[PET-OMat-S (machine-learned potential)] ordered InAs0.25Sb0.75 (Pmm2), +2% biaxial strain in the (001) plane: volume = 35.3 Å³ per atom
[r2SCAN] CsRb2InI6 (R3): density = 3.731 g/cm³, mean distance to the nearest neighbour = 3.174 Å, lattice constant a = 8.987 Å, lattice constant c = 22.53 Å, mean distance from the In site to its 6 nearest neighbours = 2.951 Å
[r2SCAN] BiHfZn (P4/nmm): density of states within about 0.4 eV of the Fermi level = 0.411 states/eV per atom
[PET-OMAD-S (machine-learned potential)] Y3N2 (P-3m1): formation energy = -1.49 eV per atom
[r2SCAN] GaSi2Y (P4/mmm), on the lattice of YGaAl2 (remark: doubtful): mean Fermi velocity = 7.537 10⁵ m/s
[LDA] ordered Mg0.5Cd0.5O (R-3m), +2% biaxial strain in the (0001) plane, other dimensions held: energy relative to the unstrained cell = 9.928 meV/atom, mean in-plane stress, positive in tension = 7.041 GPa
[HSE06] HfTiMnRh (P4mm): volume = 15.0 Å³ per atom
[PET-OMAD-S+D3(BJ) (machine-learned potential)] Ag2HgCl2Br2 (C2): formation energy = -0.48 eV per atom
[HSE06] Pb4CdS4Se (R3m): density = 7.398 g/cm³, mean distance to the nearest neighbour = 2.920 Å, lattice constant a = 4.178 Å, lattice constant c = 51.16 Å, mean distance from the Cd site to its 6 nearest neighbours = 2.834 Å
[DD-RSH-CAM] Cs2RbIrH6 (Fm-3m): computed band gap = 5.89 eV
[AM05] ordered In0.5Sc0.25Ga0.25N (R3m), on the lattice of Y2ScGaN4: computed smallest direct gap = 0.823 eV
[r2SCAN-L] Nb3Pd2 (I4/mmm), -1.5% biaxial strain in the (001) plane: density of states within about 0.2 eV of the Fermi level = 0.724 states/eV per atom
[PBEsol] MoO3 (P4/ncc): volume = 13.5 Å³ per atom [lab value: MoO3 (Pnma): volume = 12.69 Å³/atom (diffraction)]
[rev-vdW-DF2] YCo2SiAs (I4mm): formation energy = -0.81 eV per atom
[PBEsol] Au2Ga2La (I4/mmm): density of states within about 0.2 eV of the Fermi level = 0.541 states/eV per atom, shear modulus (Hill average) = 29.88 GPa, Young's modulus (Hill average) = 81.60 GPa, elastic constant C11 = 145.7 GPa, elastic constant C12 = 57.14 GPa, elastic constant C13 = 92.83 GPa
[RPA@r2SCAN] SiV2 (I4/mcm): formation energy = -0.43 eV per atom
[r2SCAN] body-centered cubic tantalum, -1.5% biaxial strain in the (111) plane: volume = 17.8 Å³ per atom [lab value: unstrained Ta (Im-3m): volume = 18.06 Å³/atom (diffraction)]
[r2SCAN] wurtz-stannite Ag2CdS4Si, +1.2% biaxial strain in the (010) plane: computed smallest direct gap = 1.489 eV [lab value: unstrained Ag2CdS4Si (Pmn21): band gap = 2.56 eV (powder, diffuse reflectance)]
[PBEsol] CuInSe2 (P3m1): volume = 24.0 Å³ per atom [lab value: CuInSe2 (I-42d): volume = 24.24 Å³/atom (diffraction)]
[HSE06] barium triselenide (P-42_1m): volume = 28.8 Å³ per atom [lab value: volume = 28.15 Å³/atom (diffraction)]
[HSEsol] L12 Co3V: lowest optical phonon at the zone centre (negative if imaginary) = 217.2 cm⁻¹
[r2SCAN] F6KRhSr (P312), +0.5% biaxial strain in the (11-20) plane: computed band gap = 2.61 eV
[r2SCAN] BeZn3Se3Te (P3m1): computed smallest direct gap = 1.246 eV
[SCAN] GeSi2 (I-4m2), -3% biaxial strain in the (001) plane: energy relative to the unstrained cell = 21.74 meV/atom, mean in-plane stress, positive in tension = -5.748 GPa
[r2SCAN+rVV10] FePtRhV (Pmmm), +1% uniaxial strain along [001], other dimensions held (remark: doubtful): net magnetic moment = 0.42 μB per atom
[PBEsol] ordered In0.6Al0.4As0.8Sb0.2 (R3m): lowest optical phonon at the zone centre (negative if imaginary) = 28.46 cm⁻¹
[HSE06] As2Au2BaLa (P-3m1): density of states within about 0.2 eV of the Fermi level = 0.364 states/eV per atom
[PBEsol] P2Si2TaV (P4mm) (remark: without LO-TO splitting): highest zone-center phonon frequency = 511 cm⁻¹
[r2SCAN] LaYO4 (P1), +4.5% biaxial strain in the (010) plane: lattice constant a = 5.818 Å, lattice constant b = 5.460 Å, lattice constant c = 6.090 Å, density = 5.399 g/cm³, mean distance to the nearest neighbour = 2.013 Å, shortest distance from Y to its first shell of neighbours = 2.185 Å
[HSE06] NbNi2Si2 (I4/mmm): formation energy = -0.66 eV per atom
[PBEsol] ordered Ta0.5Nb0.5MoC (P3m1): resistivity times mean free path, ρλ (in the basal plane) = 11.97 10⁻¹⁶ Ω m², resistivity times mean free path, ρλ (along c) = 10.45 10⁻¹⁶ Ω m², Poisson's ratio (Hill average) = 0.258, longitudinal speed of sound in a polycrystal = 6.732 km/s, transverse speed of sound in a polycrystal = 3.843 km/s, elastic Debye temperature = 541.4 K
[r2SCAN] monoclinic barium bismuthate (C2/m), -2% biaxial strain in the (001) plane: energy relative to the unstrained cell = 7.498 meV/atom, mean in-plane stress, positive in tension = -3.696 GPa